Calculated properties

Crystal & Symmetry & Theory & Result & expt. \\
\hline
Sc₁₀O₆Se₉ & C2/m, #12 & r2SCAN+rVV10 & mass per unit volume 4.70 g/cm^3; energy above the convex hull of competing phases 45 meV/atom; cohesive energy 6.04 eV per atom & - \\
BiO2 & P6/mmm & r²SCAN & atomic volume 33.0 A^3/atom & BiO2 (P21/m): volume = 23.80 Å³/atom (298 K, diffraction) \\